r2SCAN predicts that CdZnO2 [P-6m2] (remark: doubtful: it includes the strain energy of another functional's geometry) has an E$_{form}$ of -1.27 eV atom⁻¹. MACE-MPA-0 (machine-learned potential) predicts that Te [Pm-3m] has a v$_{L}$ (polycrystal) of 2.919 km/s, a polycrystalline shear wave velocity of 1.246 km/s and a Debye temperature Θ$_{D}$ from the average sound velocity of 131.3 K. In experiments on Te (P3121), the Debye temperature is 153 K (low temperature limit). In experiments on Te (P3221), the transverse speed of sound is 1.41 km/s (polycrystal, 98% dense, ultrasonic pulse-echo). In experiments on Te (hexagonal, P3121), the longitudinal speed of sound is 2610 m/s (293 K). PW91 gives α-ditantalum carbide a DOS within ~0.2 eV of E$_{F}$ of 0.239 states/eV per atom and an avg. Fermi velocity v$_{F}$ of 4.392 10⁵ m/s. PBE+D3(BJ) gives 1T-SnSe2 [P-3m1] (-1.5% biaxial strain in the (0001) plane) a strain-induced change in total energy of 4.235 meV per atom and an average in-plane stress (tensile positive) of -1.805 GPa. r2SCAN gives MgSn3Cd2O6 [P4mm] a calculated lowest direct bandgap of 0.943 eV. WC gives Bi2FeAlO6 [C2/m] (remark: doubtful: it includes the strain energy of another functional's geometry) an E$_{form}$ of -1.62 eV atom⁻¹. RPBE+SOC gives CaCNBi [R3m, No. 160] (remark: doubtful: it relaxed to a cell whose proportions differ from the given one's by over 8%) an average volume per atom of 33.2 A^3/atom. HSE06@PBE predicts that RuO4 [C2/c] (+0.8% uniaxial strain along [001]) has a calculated lowest direct bandgap of 3.786 eV. PBE gives Ag$_{8}$SeS$_{3}$ [Pm$\bar{3}$m, No. 221] (remark: doubtful) a Hill-averaged shear modulus G$_{H}$ of 7.43 GPa, a VRH Young's modulus of 21.44 GPa, an elastic tensor component C$_{11}$ of 67.12 GPa, an elastic tensor component C$_{12}$ of 60.60 GPa, an elastic tensor component C$_{44}$ of 12.77 GPa and a ν$_{VRH}$ of 0.443. PBE gives yttrium orthoniobate [P$\bar{4}$m2, No. 115] a reciprocal of the direction-averaged inverse hole effective mass of 1.462 m_0. PBEsol predicts that AlGa$_{2}$In$_{2}$As$_{5}$ [Cm, No. 8] (uniaxially strained by +1% along [001]) has an average volume per atom of 24.9 A^3/atom. PBE predicts that Co$_{7}$Ti$_{4}$Ge$_{6}$ [Im$\bar{3}$m, No. 229] (under an applied pressure of 3 GPa) has an average volume per atom of 13.0 A^3/atom. PBE predicts that TaPb$_{2}$AlO$_{6}$ [Amm2, No. 38] (remark: without LO-TO splitting) has a highest Γ-point phonon frequency of 698 cm⁻¹. PBE gives AlAu$_{2}$Mg [P6$_{3}$/mmc, No. 194] (uniaxially strained by -2% along [0001]) a σ (uniaxial, tension positive) of -3.130 GPa. vdW-DF-cx predicts that LiPt6Pd [P4/mmm] (-1% uniaxial strain along [001]) has a DOS within ~0.2 eV of E$_{F}$ of 1.065 states/eV per atom. LDA predicts that alpha-MnS [Fm-3m] (remark: not the ground state) has an average volume per atom of 14.7 A^3/atom. In experiments on it, the volume is 17.82 Å³/atom (diffraction). MACE-MPA-0 (machine-learned potential) gives NiPtMn$_{6}$ [P4/mmm, No. 123] a bulk modulus B$_{0}$ of 117 GPa. PET-OMat-S (machine-learned potential) gives cubic SrHfO3 [Pm-3m] (at 5 GPa) (remark: without LO-TO splitting) a highest Γ-point phonon frequency of 604 cm⁻¹. PBE gives SrAsFeSnO$_{6}$ [R3, No. 146] an E$_{form}$ of -1.62 eV atom⁻¹. PBEsol gives FeRuIn$_{2}$O$_{6}$ [R3, No. 146] a maximum spin magnetic moment on a single atom of 3.618 Bohr magnetons. PBEsol gives Tl3AsSe2S [Cm] (at 2 GPa) (remark: doubtful: the gap is so narrow that the bands may be crossed or inverted) a calculated lowest direct bandgap of 0.135 eV. PBEsol gives CdCl2 [Pnnm] (on the lattice of CaCl2) a softest optical mode frequency at q = 0 (negative if unstable) of 42.29 cm⁻¹, an ε$_{∞}$ (isotropic average) of 3.852 and a zero-frequency electronic refractive index (directional average) of 1.962. Experimentally, unstrained CdCl2 (R-3m) has a refractive index of 1.85 (at 589 nm, middle principal value). LDA gives Al$_{5}$Zn$_{2}$Cu$_{3}$ [Cm, No. 8] a calculated E$_{gap}$ of 0.00 eV. PET-OMAD-S (machine-learned potential) gives In$_{2}$B$_{3}$P$_{5}$ [Imm2, No. 44] a Hill-averaged shear modulus G$_{H}$ of 63.92 GPa, a VRH Young's modulus of 160.6 GPa, a ν$_{VRH}$ of 0.257, a hardness (Vickers, empirical estimate) of 9.652 GPa, a v$_{L}$ (polycrystal) of 6.716 km/s and a polycrystalline shear wave velocity of 3.843 km/s. rev-vdW-DF2 predicts that VWSe$_{2}$Te$_{2}$ [P$\bar{6}$m2, No. 187] has an average volume per atom of 22.5 A^3/atom. AM05 gives B1 barium monosulfide (uniaxially strained by +2% along [110]) (remark: without LO-TO splitting) a highest Γ-point phonon frequency of 155 cm⁻¹. In experiments on unstrained BaS (Fm-3m), the highest zone-centre phonon is 150 cm⁻¹ (infrared reflection TO mode). r2SCAN gives Pt$_{3}$Co$_{3}$Fe$_{2}$ [P$\bar{4}$m2, No. 115] a net spin moment of 1.61 μB/atom. MACE-MPA-0 (machine-learned potential) gives Zr$_{2}$CeCaO$_{7}$ [Imma, No. 74] a Hill-averaged shear modulus G$_{H}$ of 75.53 GPa, a VRH Young's modulus of 192.5 GPa, a ν$_{VRH}$ of 0.274, a v$_{L}$ (polycrystal) of 6.857 km/s, a polycrystalline shear wave velocity of 3.825 km/s and a Debye temperature Θ$_{D}$ from the average sound velocity of 527.6 K. PBE gives a sheet of MoS2 (+3% biaxial strain in its plane) a VBM depth below vacuum of 5.75 eV. PBEsol gives Li2AsBiO6 [R3] a crystallographic density D$_{x}$ of 5.945 g/cm^3, a mean nearest-neighbor separation of 1.926 Å, a cell length a of 5.188 Å, a unit cell dimension c of 14.15 Å and an average As-site bond length (6 nearest neighbors) of 1.869 Å. PBE gives Zn$_{4}$SSe$_{2}$Te [P3m1, No. 156] (+2.4% biaxial strain parallel to (0001)) a reciprocal of the direction-averaged inverse hole effective mass of 0.252 m_0. HSE06 predicts that Pb$_{2}$RbCsI$_{6}$ [P4/mmm, No. 123] (under an applied pressure of 1.5 GPa) has a calculated E$_{gap}$ of 1.59 eV.